Computed values

Q: What does DFT-r2SCAN give for Mg5 S1 Te4 (space group I-4m2, tetragonal)?
A: The formation energy is -1.15 eV atom⁻¹.

Q: What does PET-MAD-S 1.6 (machine-learned potential) give for Zn2Pb2BiAsSb2 (space group P1)?
A: The modulus of rigidity (Hill average) is 18.72 GPa, the polycrystalline Young's modulus (Hill) is 49.24 GPa, the Γ-point frequency of the computational cell's topmost phonon branch is 230.8 cm^-1, the mixing energy relative to ZnPbAsSb and ZnPbBiSb in the Cc structure is 3.525 meV/atom, the Poisson's ratio (Voigt–Reuss–Hill average) is 0.315 and the polycrystalline longitudinal sound velocity is 3.150 km s⁻¹.

Task: estimate the r2SCAN+rVV10 result for rhombohedral barium bismuthate (space group R-3, rhombohedral).
Answer: cell volume per atom 16.4 Å³ per atom
Measurements on it find a volume of 16.52 Å³/atom (diffraction).

Q: What does DFT-PBEsol give for B1 Li1 Ti1 (space group Cmcm, orthorhombic)?
A: The cell volume per atom is 12.9 Å³ per atom.

Q: What does r2SCAN0 give for Be2 Cd2 Mg1 Te5 (space group I-4m2, tetragonal) (+2.25% shear strain between [001] and [110])?
A: The calculated smallest valence-to-conduction band gap at the same k-point is 3.384 eV.

Q: What does optB88-vdW give for molybdenum trifluoride (space group C2/m, monoclinic)?
A: The calculated band-gap energy is 0.72 eV.

Task: estimate the rVV10 result for 1T-platinum diselenide.
Answer: cell volume per atom 21.8 Å³ per atom
Experimentally, it has a volume of 20.18 Å³/atom (diffraction).

Task: estimate the SevenNet-l3i5 (machine-learned potential) result for Ca6MgCd3Ga2 (space group I4mm).
Answer: cell volume per atom 27.7 Å³ per atom

Task: estimate the DFT-r2SCAN result for Ca1 F6 Na1 Y1 (space group P3, trigonal).
Answer: second-order elastic constant C33 160.2 GPa, second-order elastic constant C44 52.52 GPa, Poisson's ratio (Voigt–Reuss–Hill average) 0.268, polycrystalline longitudinal sound velocity 6.165 km s⁻¹, polycrystalline transverse sound velocity 3.471 km s⁻¹ and elastic Debye temperature θD 500.7 K

Task: estimate the HSE12s result for Co1 Ir1 Nb10 (space group C2/m, monoclinic).
Answer: cell volume per atom 16.8 Å³ per atom

Q: What does MS-B86bl give for Ba2 Cu1 S3 (space group Immm, orthorhombic)?
A: The cell volume per atom is 27.5 Å³ per atom.

Task: estimate the DFT-HSE06 result for Li3 P1 S1 Se3 (space group Cm, monoclinic).
Answer: lowest zone-centre optic mode frequency (negative when imaginary) 65.21 cm^-1

Q: What does HSE12s give for Li3Zn (space group P-6m2)?
A: The DOS within ~0.2 eV of EF is 0.333 states/eV per atom and the mean carrier speed at the Fermi energy is 8.944 10⁵ m/s.

Task: estimate the HSE06+D3 result for Bi1 Se3 Si1 (space group P-31m, trigonal).
Answer: calculated smallest valence-to-conduction band gap at the same k-point 1.499 eV

Task: estimate the r2SCAN-L result for MgScAg2 (space group Fm-3m).
Answer: DOS within ~0.2 eV of EF 0.697 states/eV per atom and mean carrier speed at the Fermi energy 5.045 10⁵ m/s

Task: estimate the DFT-PBEsol result for Co1 Gd1 Si1 (space group P4/nmm, tetragonal).
Answer: mass per unit volume 7.924 g/cm³, mean nearest-neighbour (NN) spacing 2.510 Å, lattice parameter along the a axis 3.901 Å, length of lattice vector c 6.729 Å and average nearest-neighbor distance at the 8-coordinate Gd site 2.915 Å
Experiment gives it a = 3.975, c = 6.746 Å (powder X-ray diffraction).

Q: What does DFT-PBEsol give for Pb1 Si1 Sn1 Sr2 (space group Pm, monoclinic)?
A: The formation energy is -0.43 eV atom⁻¹.

Task: estimate the rev-vdW-DF2 result for SiSTe (space group R-3m) (+1.5% biaxial strain in the (0001) plane) (remark: without LO-TO splitting).
Answer: maximum zone-center phonon frequency (no LO-TO splitting) 406 cm^-1

Task: estimate the SCAN result for Cu4 Mg1 Nb1 (space group F-43m, cubic).
Answer: formation energy 0.03 eV atom⁻¹

Q: What does SevenNet-0+D3(BJ) (machine-learned potential) give for As2 Ba1 Hf1 O8 (space group C2/m, monoclinic)?
A: The formation energy is -2.30 eV atom⁻¹.

Q: What does DFT-PBEsol give for MgCdZn2S4 (space group I-42m) (-1.5% uniaxial strain along [110])?
A: The cell volume per atom is 21.2 Å³ per atom.

Task: estimate the PET-MAD-S 1.6 (machine-learned potential) result for Ge6 Si1 Sn1 (space group P3m1, trigonal).
Answer: lowest zone-centre optic mode frequency (negative when imaginary) 42.76 cm^-1

Task: estimate the DFT-PBEsol result for Cl4 Cs2 I2 Sn1 (space group I4/mmm, tetragonal).
Answer: hole effective mass mh* harmonically averaged over directions 1.057 mₑ, modulus of rigidity (Hill average) 5.04 GPa, polycrystalline Young's modulus (Hill) 13.09 GPa, second-order elastic constant C11 20.03 GPa, second-order elastic constant C12 7.13 GPa and second-order elastic constant C13 8.65 GPa

Q: What does DFT (LDA) give for Sn2 Te3 (space group P-3m1, trigonal)?
A: The formation energy is -0.22 eV atom⁻¹.

Task: estimate the DFT-HSE06 result for Al1 As1 Ga4 P4 (space group I-4m2, tetragonal).
Answer: conduction-band effective mass 0.36 mₑ

Task: estimate the DFT-HSE06 result for Cd1 O5 Si1 Sn1 (space group C2/c, monoclinic) (at 16 GPa).
Answer: calculated band-gap energy 4.81 eV

Task: estimate the DFT-PBEsol result for Cd1 O4 Zn3 (space group Amm2, orthorhombic) (remark: doubtful: the gap is so narrow that the bands may be inverted).
Answer: conduction-band effective mass 0.09 mₑ

Q: What does r2SCAN+D3(BJ) give for hexagonal gallium(II) telluride (-1.2% uniaxial strain along [1-100]) (remark: without LO-TO splitting)?
A: The maximum zone-center phonon frequency (no LO-TO splitting) is 290 cm^-1.
In experiments on GaTe (P63/mmc), the highest zone-centre phonon is 287.3 cm⁻¹ (film, 9 nm, Raman).

Task: estimate the rVV10 result for Ag1 Ca1 Cl1 S1 (space group R-3m, rhombohedral) (on the lattice of CaAgSeCl).
Answer: lowest zone-centre optic mode frequency (negative when imaginary) 45.83 cm^-1

Task: estimate the DFT (LDA) result for Cu2 In4 P1 Sb1 Te4 (space group C222, orthorhombic).
Answer: calculated band-gap energy 0.00 eV

Task: estimate the DFT-HSE06 result for Lu4 O14 Sc1 Ta2 Y1 (space group C2/m, monoclinic).
Answer: cell volume per atom 12.6 Å³ per atom

Task: estimate the DFT-PBEsol result for Ag1 Cu2 Ni1 (space group I-4m2, tetragonal).
Answer: second-order elastic constant C13 148.2 GPa, second-order elastic constant C33 203.5 GPa, second-order elastic constant C44 80.09 GPa, orientationally averaged unscreened plasma frequency 6.130 eV, ab-plane unscreened plasma frequency 6.050 eV and ħω_p,c 6.288 eV